DFT-r2SCAN run on Nb₄B₂SnS in P-6m2 finished: a-axis lattice constant = 3.339 Å, c = 12.71 Å, D_calc = 7.363 g cm⁻³, ⟨dNN⟩ = 2.387 Å
DFT-PBEsol run on Al₂Ca₃As₄ in C2/c, under biaxial strain of +1.2% in the (010) plane (remark: without LO-TO splitting) finished: top zone-centre optical mode = 358 1/cm
PET-MAD-S 1.6 (machine-learned potential) run on zircon-type VScO₄ finished: cell volume per atom = 11.8 Å^3/atom; vs experiment: volume = 11.72 Å³/atom (diffraction)
WC run on Ga₂Fe₂YC in P4/mmm finished: density of states within about 0.2 eV of the Fermi energy = 0.606 states/eV per atom
HSE12s run on AuPd in C2/m (remark: without LO-TO splitting) finished: top zone-centre optical mode = 186 1/cm
DFT-r2SCAN run on La₂O₃ in R-3 finished: formation energy = -3.58 eV per atom; vs experiment: La2O3 (A-type hexagonal, P-3m1): formation enthalpy = -1793.7 kJ/mol
PET-OMat-S+D3(BJ) (machine-learned potential) run on SnGe2Si3N8 in R-3m finished: C44 = 172.0 GPa, Poisson's ratio (Voigt–Reuss–Hill average) = 0.189, empirically estimated Vickers hardness = 28.01 GPa, longitudinal wave velocity of the polycrystalline aggregate = 9.238 km/s, polycrystalline shear wave velocity = 5.721 km/s, θD^el = 882.7 K
DFT-r2SCAN run on MgZn2Te3 in P3m1 finished: formation energy = -0.71 eV per atom
DFT-PBEsol run on GeSiO₄ in Cmmm, under 16 GPa finished: cell volume per atom = 8.2 Å^3/atom
DFT-PBEsol run on Al₈Ca₃Ba in P3m1 (remark: without LO-TO splitting) finished: top zone-centre optical mode = 310 1/cm
PET-OMat-S (machine-learned potential) run on MnLaSi₃ in I4mm finished: C44 = 51.60 GPa, Poisson's ratio (Voigt–Reuss–Hill average) = 0.276, longitudinal wave velocity of the polycrystalline aggregate = 5.870 km/s, polycrystalline shear wave velocity = 3.264 km/s, θD^el = 416.2 K
rVV10 run on HfZrSnSe6 in P312, -1.5% biaxial strain in the (0001) plane, other dimensions held finished: lowest zone-center optical phonon frequency (negative if imaginary) = 33.44 1/cm
mTASK run on SrGaAlTeSe3 in Aem2, on the lattice of SrInAlTeSe3 finished: calculated band gap = 2.29 eV
HISS+SOC run on ZnMg₅Te₆ in P-31m, uniaxial strain ∥ [0001]: +1% finished: calculated minimum vertical band gap = 0.555 eV, strain-induced change in total energy = 0.714 meV atom⁻¹, uniaxial normal stress (compression negative) = 0.891 GPa
DFT-HSE06 run on Au2Cu in C2/m finished: calculated band gap = 0.00 eV
PET-OMAD-S (machine-learned potential) run on Ga3AlAs2Sb2 in Pmm2 (remark: without LO-TO splitting) finished: top zone-centre optical mode = 346 1/cm